First-principles data

Compound	Space group	Case	Theory	Remark	Result	measured
ordered Si<sub>3.5</sub>Ge<sub>1.5</sub>C<sub>2</sub>	R3m, #160	-1.5% biaxial strain in the (0001) plane	PBE	-	ε<sub>zz</sub> (z normal to the (0001) plane) 0.944 %	-
TiCrCN	Cm, #8	+2.4% biaxial strain in the (001) plane, other dimensions held	LDA	-	magnetic moment 0.00 μB/atom	-
Zn<sub>2</sub>CdMgO<sub>4</sub>	Pm, #6	+3% biaxial strain in the (100) plane	PET-OMat-S (machine-learned potential)	-	elastic strain energy 6.279 meV atom⁻¹; ⟨σ<sub>∥</sub>⟩ (tension positive) 2.338 GPa	-
Al<sub>4</sub>CuRu	Cmmm, #65	-	LDA	-	length of lattice vector a 4.401 Å; lattice constant b 8.318 Å; lattice parameter c 4.463 Å; theoretical density 5.540 g/cm3; mean nearest-neighbour distance 2.561 Å; d<sub>min</sub>(Cu–first shell) 2.545 Å	-
Ga<sub>2</sub>Au	I4/mcm, #140	-	PET-MAD-S 1.6 (machine-learned potential)	doubtful: it relaxed to a cell whose proportions differ from the given one's by over 8%	formation enthalpy -0.06 eV/atom	-
VCu<sub>3</sub>Se<sub>2</sub>S<sub>2</sub>	Cmm2, #35	+2.4% biaxial strain in the (010) plane, other dimensions held	r2SCAN	-	calculated direct band gap 1.331 eV	-
antiperovskite InCo<sub>3</sub>N	-	+2% uniaxial strain along [111]	PBE	-	volume per atom 11.5 Å^3/atom	-
As<sub>2</sub>S<sub>3</sub>	P-1, #2	-	HSE06@PBE	-	calculated E<sub>g</sub> 2.38 eV	As2S3 (monoclinic, P21/c): band gap 2.5 eV
Al<sub>2</sub>In<sub>3</sub>BP<sub>6</sub>	Cm, #8	-	PBE	-	theoretical density 3.799 g/cm3; mean nearest-neighbour distance 2.298 Å; length of lattice vector a 20.68 Å; lattice constant b 3.906 Å; lattice parameter c 6.441 Å; conventional-cell β 90.11 °	-
Ni<sub>2</sub>Pt<sub>2</sub>GeSi<sub>3</sub>	Pm, #6	+1.5% uniaxial strain along [010]	PBEsol	-	length of lattice vector a 5.359 Å; lattice constant b 3.527 Å; lattice parameter c 5.809 Å; theoretical density 10.05 g/cm3; mean nearest-neighbour distance 2.328 Å; d<sub>min</sub>(Ge–first shell) 2.347 Å	-
B2 AuLu	Pm-3m, #221	+1% biaxial strain in the (001) plane	WC	-	calculated E<sub>g</sub> 0.00 eV	unstrained AuLu (CsCl type, Pm-3m): band gap 0 eV (a metal, no gap)
Gd2Ir12Sb7	P-6	-	PBE+U	-	formation enthalpy -0.14 eV/atom	-
BiSb<sub>3</sub>Te<sub>6</sub>	R3m, #160	-3% biaxial strain in the (0001) plane	CHGNet 0.3.0+D3(BJ) (machine-learned potential)	-	volume per atom 31.7 Å^3/atom	-
CuZr<sub>2</sub>	I4/mcm, #140	-	LAK	doubtful: it includes the strain energy of another functional's geometry	formation enthalpy -0.01 eV/atom	CuZr2 (I4/mmm): formation enthalpy -33 kJ/mol (by calorimetry)
zircon-type VLuO<sub>4</sub>	I4<sub>1</sub>/amd, #141	-	PET-OMAD-S (machine-learned potential)	-	softest optical mode frequency at q = 0 (negative if unstable) 88.95 cm-1	-
CuPt-ordered InGaSb2	R3m	+2.4% uniaxial strain along [0001], other dimensions held	PBE	-	elastic strain energy 4.550 meV atom⁻¹; uniaxial stress (+ tensile, − compressive) 1.853 GPa	-
VWTiC<sub>2</sub>	R3m, #160	+2.4% biaxial strain in the (0001) plane	LAK	-	calculated E<sub>g</sub> 0.00 eV	-
WN	P6<sub>3</sub>mc, #186	-	PBE+SOC	-	electronic density of states near the Fermi level (within about 0.2 eV) 0.690 states/eV per atom; ⟨v<sub>F</sub>⟩ 3.645 10⁵ m/s	-
3R-InCuO<sub>2</sub>	-	-2% uniaxial strain along [0001]	PET-OMat-S+D3(BJ) (machine-learned potential)	-	softest optical mode frequency at q = 0 (negative if unstable) 129.2 cm-1	-
SnHfTe₂Se₂	-	isolated sheet	HSE06	doubtful: this k-mesh is coarse for a metal	work function φ 5.82 eV	-
RuTaN<sub>2</sub>	P-6, #174	-	rev-vdW-DF2	-	volume per atom 11.1 Å^3/atom	-
ordered Al<sub>0.75</sub>Ga<sub>0.25</sub>As	P-43m, #215	-	GW (G0W0 from PBE)	-	calculated direct band gap 1.882 eV	Al0.75Ga0.25As (alloy, F-43m): smallest direct gap 2.42 eV (300 K, Schottky barrier photoresponse)
Co<sub>3</sub>Ru<sub>3</sub>TiTa	P4mm, #99	-3% biaxial strain in the (001) plane	SCAN	-	calculated E<sub>g</sub> 0.00 eV	-
AlCdY<sub>3</sub>S<sub>7</sub>	P6<sub>3</sub>, #173	+1.5% biaxial strain in the (0001) plane, other dimensions held	PBE	-	effective mass of electrons 0.57 m0	-